{"compound": "ScCoAl", "space_group": "#63", "method": "r²SCAN", "highest magnetic moment on any atom [Bohr magnetons]": 1.42, "spontaneous magnetization [T]": 0.00, "spin polarization ratio at the Fermi energy (absolute value) [%]": 0.00, "energy advantage of parallel spin alignment over the best alternative arrangement [meV per magnetic atom]": -28}
{"compound": "Pt5Cd", "space_group": "#123", "method": "r²SCAN", "remark": "the magnetic order is undecided", "highest magnetic moment on any atom [Bohr magnetons]": 0.47, "spontaneous magnetization [T]": 0.00, "spin polarization ratio at the Fermi energy (absolute value) [%]": 0.00, "energy advantage of parallel spin alignment over the best alternative arrangement [meV per magnetic atom]": -0.6}
{"compound": "Zn4Cr3Ti(P2O7)4", "space_group": "P1", "method": "r2SCAN+U", "remark": "the magnetic order is undecided", "highest magnetic moment on any atom [Bohr magnetons]": 3.14, "spontaneous magnetization [T]": 0.33, "energy advantage of parallel spin alignment over the best alternative arrangement [meV per magnetic atom]": 0.0}
{"compound": "VW7(P2O7)8", "space_group": "#2", "method": "r2SCAN+U", "remark": "the magnetic order is undecided", "highest magnetic moment on any atom [Bohr magnetons]": 1.55, "spontaneous magnetization [T]": 0.08, "energy advantage of parallel spin alignment over the best alternative arrangement [meV per magnetic atom]": -1}
{"compound": "tetragonal spinel Cu2GeO4", "method": "r²SCAN", "highest magnetic moment on any atom [Bohr magnetons]": 0.67, "spontaneous magnetization [T]": 0.00, "energy advantage of parallel spin alignment over the best alternative arrangement [meV per magnetic atom]": -22, "lab value": "ordered moment = 0.89 μB (for Cu, 2 K, neutron powder diffraction)"}
{"compound": "U2Co3Si", "space_group": "#194", "method": "r²SCAN", "highest magnetic moment on any atom [Bohr magnetons]": 0.90, "spontaneous magnetization [T]": 0.00, "spin polarization ratio at the Fermi energy (absolute value) [%]": 0.00}
{"compound": "Ca2VO3", "space_group": "#164", "method": "HSE", "highest magnetic moment on any atom [Bohr magnetons]": 2.23, "spontaneous magnetization [T]": 0.00, "energy advantage of parallel spin alignment over the best alternative arrangement [meV per magnetic atom]": -101}
{"compound": "Sc5Pb3", "space_group": "#193", "method": "r²SCAN", "remark": "the magnetic order is undecided", "highest magnetic moment on any atom [Bohr magnetons]": 0.07, "spontaneous magnetization [T]": 0.03, "spin polarization ratio at the Fermi energy (absolute value) [%]": 9, "energy advantage of parallel spin alignment over the best alternative arrangement [meV per magnetic atom]": 0.0}
{"compound": "Sc2Ta2C3", "space_group": "#166", "method": "r²SCAN", "highest magnetic moment on any atom [Bohr magnetons]": 0.10, "spontaneous magnetization [T]": 0.00, "spin polarization ratio at the Fermi energy (absolute value) [%]": 0.00, "energy advantage of parallel spin alignment over the best alternative arrangement [meV per magnetic atom]": -31}
{"compound": "GdTaRu2", "space_group": "Fm-3m", "method": "r²SCAN", "remark": "the magnetic order is undecided", "highest magnetic moment on any atom [Bohr magnetons]": 7.02, "spontaneous magnetization [T]": 1.17, "spin polarization ratio at the Fermi energy (absolute value) [%]": 19, "energy advantage of parallel spin alignment over the best alternative arrangement [meV per magnetic atom]": 4}
{"compound": "Na2VF5", "space_group": "#14", "method": "r2SCAN+rVV10", "remark": "the magnetic order is undecided", "highest magnetic moment on any atom [Bohr magnetons]": 1.50, "spontaneous magnetization [T]": 0.00, "energy advantage of parallel spin alignment over the best alternative arrangement [meV per magnetic atom]": -1}
{"compound": "VFeAs2", "space_group": "#60", "method": "r²SCAN", "highest magnetic moment on any atom [Bohr magnetons]": 2.38, "spontaneous magnetization [T]": 0.00, "spin polarization ratio at the Fermi energy (absolute value) [%]": 0.00, "energy advantage of parallel spin alignment over the best alternative arrangement [meV per magnetic atom]": -47}
{"compound": "CuMnCl3", "space_group": "#148", "method": "r2SCAN+U+rVV10", "highest magnetic moment on any atom [Bohr magnetons]": 4.49, "spontaneous magnetization [T]": 0.00, "energy advantage of parallel spin alignment over the best alternative arrangement [meV per magnetic atom]": -1}
{"compound": "CuSc17Ir6O36", "space_group": "#1", "method": "r²SCAN", "remark": "the magnetic order is undecided", "highest magnetic moment on any atom [Bohr magnetons]": 0.57, "spontaneous magnetization [T]": 0.03, "energy advantage of parallel spin alignment over the best alternative arrangement [meV per magnetic atom]": 0.0}
{"compound": "ScNi3Pt4", "space_group": "#139", "method": "r²SCAN", "highest magnetic moment on any atom [Bohr magnetons]": 0.96, "spontaneous magnetization [T]": 0.33, "spin polarization ratio at the Fermi energy (absolute value) [%]": 50, "energy advantage of parallel spin alignment over the best alternative arrangement [meV per magnetic atom]": 28}
{"compound": "TiRhSn", "space_group": "F-43m", "method": "r²SCAN", "highest magnetic moment on any atom [Bohr magnetons]": 0.66, "spontaneous magnetization [T]": 0.20, "spin polarization ratio at the Fermi energy (absolute value) [%]": 84, "energy advantage of parallel spin alignment over the best alternative arrangement [meV per magnetic atom]": 32}
{"compound": "Sc4BSe3", "space_group": "R-3m", "method": "r2SCAN+rVV10", "remark": "the magnetic order is undecided", "highest magnetic moment on any atom [Bohr magnetons]": 0.06, "spontaneous magnetization [T]": 0.01, "spin polarization ratio at the Fermi energy (absolute value) [%]": 31, "energy advantage of parallel spin alignment over the best alternative arrangement [meV per magnetic atom]": 1}
{"compound": "Fe3Pt4", "space_group": "#139", "method": "r²SCAN", "highest magnetic moment on any atom [Bohr magnetons]": 3.36, "spontaneous magnetization [T]": 1.27, "spin polarization ratio at the Fermi energy (absolute value) [%]": 41, "energy advantage of parallel spin alignment over the best alternative arrangement [meV per magnetic atom]": 8}
{"compound": "PaV3O6", "space_group": "R3", "method": "HSE", "highest magnetic moment on any atom [Bohr magnetons]": 2.07, "spontaneous magnetization [T]": 0.20, "energy advantage of parallel spin alignment over the best alternative arrangement [meV per magnetic atom]": -41}
{"compound": "Mn3Pd12Ga", "space_group": "#99", "method": "r²SCAN", "remark": "the magnetic order is undecided", "highest magnetic moment on any atom [Bohr magnetons]": 4.22, "spontaneous magnetization [T]": 0.25, "spin polarization ratio at the Fermi energy (absolute value) [%]": 5, "energy advantage of parallel spin alignment over the best alternative arrangement [meV per magnetic atom]": -30}
{"compound": "La3Si4", "space_group": "#71", "method": "r²SCAN", "remark": "the magnetic order is undecided", "highest magnetic moment on any atom [Bohr magnetons]": 0.10, "spontaneous magnetization [T]": 0.04, "spin polarization ratio at the Fermi energy (absolute value) [%]": 23}
{"compound": "CrBe16Sn7Ge8As32", "space_group": "#81", "method": "r²SCAN", "highest magnetic moment on any atom [Bohr magnetons]": 2.66, "spontaneous magnetization [T]": 0.00, "energy advantage of parallel spin alignment over the best alternative arrangement [meV per magnetic atom]": -14}
{"compound": "ReBe16Sn15As32", "space_group": "P-4", "method": "r²SCAN", "remark": "the magnetic order is undecided", "highest magnetic moment on any atom [Bohr magnetons]": 0.55, "spontaneous magnetization [T]": 0.01, "energy advantage of parallel spin alignment over the best alternative arrangement [meV per magnetic atom]": -1}
{"compound": "Hf4ZrMnSb2", "space_group": "#140", "method": "r²SCAN", "highest magnetic moment on any atom [Bohr magnetons]": 2.58, "spontaneous magnetization [T]": 0.12, "spin polarization ratio at the Fermi energy (absolute value) [%]": 24, "energy advantage of parallel spin alignment over the best alternative arrangement [meV per magnetic atom]": 8}
{"compound": "LaIrO4", "space_group": "#14", "method": "r²SCAN", "remark": "the magnetic order is undecided", "highest magnetic moment on any atom [Bohr magnetons]": 0.80, "spontaneous magnetization [T]": 0.00, "spin polarization ratio at the Fermi energy (absolute value) [%]": 0.00, "energy advantage of parallel spin alignment over the best alternative arrangement [meV per magnetic atom]": -1}
{"compound": "LiNbO3-type lead nickelate", "method": "r²SCAN", "highest magnetic moment on any atom [Bohr magnetons]": 1.57, "spontaneous magnetization [T]": 0.00, "spin polarization ratio at the Fermi energy (absolute value) [%]": 0.00, "energy advantage of parallel spin alignment over the best alternative arrangement [meV per magnetic atom]": -81}
{"compound": "Ni7MnTa16O48", "space_group": "#12", "method": "r2SCAN+U", "highest magnetic moment on any atom [Bohr magnetons]": 4.17, "spontaneous magnetization [T]": 0.04, "energy advantage of parallel spin alignment over the best alternative arrangement [meV per magnetic atom]": -4}
{"compound": "Fe5Co3", "space_group": "#229", "method": "r²SCAN", "highest magnetic moment on any atom [Bohr magnetons]": 2.96, "spontaneous magnetization [T]": 2.43, "spin polarization ratio at the Fermi energy (absolute value) [%]": 9, "energy advantage of parallel spin alignment over the best alternative arrangement [meV per magnetic atom]": 219}
{"compound": "Ag4TiIr3(SO4)8", "space_group": "#2", "method": "r2SCANh", "remark": "the magnetic order is undecided", "highest magnetic moment on any atom [Bohr magnetons]": 0.73, "spontaneous magnetization [T]": 0.02}
{"compound": "ScMn4P2", "space_group": "#136", "method": "r²SCAN", "highest magnetic moment on any atom [Bohr magnetons]": 2.71, "spontaneous magnetization [T]": 0.00, "spin polarization ratio at the Fermi energy (absolute value) [%]": 0.00, "energy advantage of parallel spin alignment over the best alternative arrangement [meV per magnetic atom]": -148}
{"compound": "Ag2Br3", "space_group": "#167", "method": "r²SCAN", "remark": "the magnetic order is undecided", "highest magnetic moment on any atom [Bohr magnetons]": 0.16, "spontaneous magnetization [T]": 0.07, "spin polarization ratio at the Fermi energy (absolute value) [%]": 25, "energy advantage of parallel spin alignment over the best alternative arrangement [meV per magnetic atom]": 3}
{"compound": "NaGdO2", "space_group": "#166", "method": "r²SCAN", "highest magnetic moment on any atom [Bohr magnetons]": 6.86, "spontaneous magnetization [T]": 0.00, "energy advantage of parallel spin alignment over the best alternative arrangement [meV per magnetic atom]": -5}